Simulation summary

As measured, Nd1 Pt1 (phase not stated) has a formation enthalpy of -208.8 kJ/mol, or -1.082 eV/atom (298 K, high temperature calorimetry). We ran r2SCAN on orthorhombic Nd1 Pt1 [Cmcm] and found that its ΔH_f is -1.25 eV per atom.

When orthorhombic Ca2 Gd1 O3 [Immm] is calculated with r²SCAN+rVV10, the ΔH_f is -3.16 eV per atom.

When Ga2 Sm1 (P6/mmm) is measured, the formation enthalpy is -221.1 kJ/mol (high-temperature direct synthesis calorimetry). We ran r2SCAN on hexagonal Ga2 Sm1 [P6/mmm] and found that its ΔH_f is -0.81 eV per atom.

When ZrCoSn [P-62m] is calculated with r2SCAN, the ΔH_f is -0.44 eV per atom.

When tetragonal Au1 Ba2 O4 Sc1 [P4/mmm] is calculated with r2SCAN, the ΔH_f is -2.76 eV per atom.

When orthorhombic Ba1 In1 Sb1 [Pnma] is calculated with r²SCAN+rVV10, the ΔH_f is -0.92 eV per atom.

When monoclinic Al4 Ba6 La2 O15 [Cc] is calculated with r2SCAN, the ΔH_f is -3.26 eV per atom.

When monoclinic Au1 Ca16 O32 Si7 [Cm] is calculated with r2SCAN, the ΔH_f is -3.11 eV per atom.

When orthorhombic Al1 As3 Sr3 [Cmce] is calculated with r²SCAN+rVV10, the ΔH_f is -1.28 eV per atom.

When hexagonal Ba1 Ca2 In6 O12 [P-6] is calculated with r2SCAN, the ΔH_f is -2.24 eV per atom.

In the lab, Li1 Nb1 O3 (R3c) shows a formation enthalpy of -1338 kJ/mol. When orthorhombic Li1 Nb1 O3 [Pnma] is calculated with r2SCAN, the ΔH_f is -2.71 eV per atom.

We ran HSE06 on triclinic Mn4 O24 Sb4 Sn1 Sr7 [P1] and found that its ΔH_f is -2.15 eV per atom.